- YCu2Sn2 intermetallic (P4/nmm): MACE-MPA-0 (machine-learned potential) V/N 20.7 A^3/atom
- HfAc2N2S2 (I4/mmm): PBEsol stiffness matrix element C13 45.45 GPa, stiffness matrix element C33 181.6 GPa, stiffness matrix element C44 43.38 GPa, Hill-averaged Poisson ratio 0.257, longitudinal sound speed in the polycrystalline material 4.853 km s⁻¹, polycrystalline shear wave velocity 2.777 km s⁻¹
- CuTaVO6 (copper tantalum vanadium oxide) (P1): r²SCAN (remark: not the ground state) V/N 11.6 A^3/atom
- FeB-type TiB, under biaxial strain of +1.2% in the (010) plane: PBEsol D(E) averaged from about 0.2 eV below to about 0.2 eV above EF 0.511 states/eV per atom, E_strain 4.778 meV atom⁻¹, mean in-plane normal stress in the tension-positive convention 6.098 GPa
- Mo3Pt4Co intermetallic (Cmm2): vdW-DF V/N 15.6 A^3/atom
- TaWS5 (C2/c): r²SCAN lattice parameter a 10.14 Å, b-axis length 7.413 Å, c-axis length 8.702 Å, density 5.802 g cm⁻³, mean nearest-neighbour (NN) spacing 2.330 Å, lattice angle β of the conventional cell 113.2 degrees
- As2S2Se (R3m): PBEsol+D3 electron effective mass m* 0.18 m_0
- Ag2Cu2O3 (silver copper oxide) (I41/amd), at 6 GPa: r²SCAN V/N 12.7 A^3/atom; vs expt.: Ag2Cu2O3 (I41/amd) at ambient pressure: volume 13.22 Å³/atom (diffraction)
- Pb4SiC3 (P-6m2): rev-vdW-DF2 D(E) averaged from about 0.2 eV below to about 0.2 eV above EF 0.568 states/eV per atom
- HfZr2S3Se3 (Cm), +0.8% biaxial strain in the (001) plane: r²SCAN+D3(BJ) maximum first-shell bond length around zirconium 2.699 Å, lattice strain Δd/d0 of the (001) planes -0.373 %
- Ir2SnPb7 intermetallic (Cm), under biaxial strain of +0.5% in the (001) plane: r²SCAN D(E) averaged from about 0.2 eV below to about 0.2 eV above EF 0.407 states/eV per atom, E_strain 0.599 meV atom⁻¹, mean in-plane normal stress in the tension-positive convention 0.664 GPa
- MnGe2 (manganese germanide) (P4/mmm), AFM stacking of FM (110) layers: PBEsol density 7.685 g cm⁻³, mean nearest-neighbour (NN) spacing 2.469 Å